- Mo5Pt4 (I4/mmm), V_Pt⁰ defect, 27-atom cell: r2SCAN+SOC N(E) within ~0.4 eV of E_F 0.830 states/eV per atom
- SrPtAuSn2 (100) (P4/nmm), 7.0 Å film: r²SCAN (remark: doubtful: the cell's symmetry or starting geometry may have kept it from a lower structure) surface energy γ 0.82 J/m2
- ScGaAl2N4 (Cmmm), Ge_Ga defect, 1 in 4: HSE06 (remark: doubtful: it includes the strain energy of another functional's geometry) energy of substitution 2.62 eV
- HfSb (P213): HSE06 theoretical electronic band gap 0.00 eV
- MnFeAl2 (I-4m2): r²SCAN N(E) within ~0.2 eV of E_F 0.519 states/eV per atom, ⟨v_F⟩ 4.289 10⁵ m/s, spin polarization P close to the Fermi level -58.99 %, maximum local spin moment 3.017 μ_B
- Mg2NbIr (F-43m), neutral Mg-on-Nb antisite, 64-atom cell, from the pure elements: r2SCAN+rVV10 formation energy 0.84 eV
- MgCd2ZnSe4 (11-20) (P3m1), 4.2 Å film: HSE06 ionisation energy 6.65 eV
- LiScI4 (C2/m), 2D sheet, 2 layers: HSE06+D3 theoretical minimum vertical band gap 2.639 eV
- Cu2HgSnS4 (I-42m): PBEsol0 theoretical widest DOS gap near the Fermi level E_F 1.236 eV, theoretical HOMO-LUMO energy gap ΔE_HL 1.236 eV [measured: optical gap = 0.9 eV (at an unstated temperature)]
- ordered Ta0.125Nb0.875P (Amm2), V_Nb⁰ defect (site 4 of 5), 32-atom cell, from the pure elements: SevenNet-l3i5+D3(BJ) (machine-learned potential) formation energy 3.58 eV
- Hf2Ti2CN3 (P4/mmm), Hf_Ti⁰ defect, 32-atom cell: AM05 N(E) within ~0.4 eV of E_F 0.344 states/eV per atom
- Fr2Zn2Te3 (C2/m): HSE06 lattice parameter a 15.19 Å, b lattice parameter 4.545 Å, lattice parameter c 9.665 Å, density ρ 5.761 g/cm^3, mean nearest-neighbour distance 2.970 Å, β angle of the conventional unit cell 124.0 °